When BiNbF10 [P-1] is calculated with r²SCAN+rVV10, the volume is 15 Å³ per atom.
We ran r²SCAN on ZrAl2Si [I4/mmm] and found that its volume is 17 Å³ per atom.
When P3 Tc2 [C2/m] is calculated with r²SCAN, the volume is 14 Å³ per atom.
We ran r²SCAN on RbK2Zn2F7 [I4/mmm] and found that its volume is 15 Å³ per atom.
When C1 Co1 In1 Sc2 [P4/mmm] is calculated with r²SCAN, the volume is 16 Å³ per atom.
When Y2BC2 [I4/mmm] is calculated with r²SCAN, the volume is 14 Å³ per atom.
We ran r²SCAN+rVV10 on RbSe6 [C2/c] and found that its volume is 29 Å³ per atom.
When In5 Ni2 Sr1 [Immm] is calculated with r²SCAN, the volume is 22 Å³ per atom.
When C$_{16}$H$_{15}$N$_{2}$O$_{3}$P [P-1] is calculated with r²SCAN+rVV10, the volume is 9 Å³ per atom.
When CrB-type LaGa is calculated with r²SCAN, the volume is 28 Å³ per atom.
We ran r²SCAN on Al1 Cu2 Sr1 Zn1 [Imm2] and found that its volume is 19 Å³ per atom.
When Ag1 Br6 Rb3 Tl2 [C2/m] is calculated with r²SCAN+rVV10, the volume is 35 Å³ per atom.
We ran r²SCAN+rVV10 on Ce3 I3 Tc1 [P2$_{1}$/m] and found that its volume is 35 Å³ per atom.
We ran r²SCAN+U on Al1 Ir1 Ni1 O6 [P-31c] and found that its volume is 10 Å³ per atom.
We ran r²SCAN on Cu1 In4 Ni1 [I4/mcm] and found that its volume is 19 Å³ per atom.
We ran r²SCAN+rVV10 on KCaPuCl6 [P-31c] and found that its volume is 31 Å³ per atom.
When C$_{10}$H$_{4}$CuN$_{5}$O$_{2}$ [P-1] is calculated with r²SCAN+rVV10, the volume is 11 Å³ per atom. Experiment gives it a volume of 12.22 Å³/atom (295 K, diffraction).
We ran r²SCAN on Ir3 Ru1 Zr4 [I4/mmm] and found that its volume is 18 Å³ per atom.
When Cs6 Sb3 Tl1 [P2$_{1}$/m] is calculated with r²SCAN+rVV10, the volume is 46 Å³ per atom.
When Au2 Pd1 Zn1 [P4/mmm] is calculated with r²SCAN, the volume is 16 Å³ per atom.
We ran r²SCAN on Al1 F5 Tl2 [Cmcm] and found that its volume is 18 Å³ per atom. As measured, it has a volume of 19.32 Å³/atom (diffraction).
When As4 Ca1 Hf1 Y2 [P2/m] is calculated with r²SCAN, the volume is 24 Å³ per atom.
When Cu3 La2 Pt1 [Pmm2] is calculated with r²SCAN, the volume is 21 Å³ per atom.
When Pt2 Si4 Y3 [C2/m] is calculated with r²SCAN, the volume is 20 Å³ per atom.